Task: estimate the HSE06+D3 result for Li<sub>2</sub>Pt<sub>3</sub>B (space group P4<sub>3</sub>32).
Answer: mean atomic volume 12.4 Å³ per atom
In experiments on it, the volume is 12.84 Å³/atom (diffraction).

Task: estimate the DFT-r2SCAN result for CaGa<sub>2</sub>O<sub>4</sub> (monocalcium gallate) (space group Pna2<sub>1</sub>).
Answer: static ε<sub>r</sub> 11.6
In experiments on CaGa2O4 (phase not stated), the static permittivity is 10.6 (ceramic, microwave frequency, sintered at 1275 C).

Task: estimate the vdW-DF-cx result for ferroselite (iron diselenide).
Answer: second-order elastic constant C<sub>33</sub> 252 GPa, second-order elastic constant C<sub>44</sub> 74.0 GPa and second-order elastic constant C<sub>66</sub> 125 GPa

Task: estimate the r²SCAN+rVV10 result for EuIr2Si2 (space group I4/mmm).
Answer: lattice parameter a 4.089 Å and c 10.108 Å
Measurements on EuIr2Si2 (I4/mmm) find a = 4.066, c = 10.022 Å (10 K, synchrotron powder diffraction).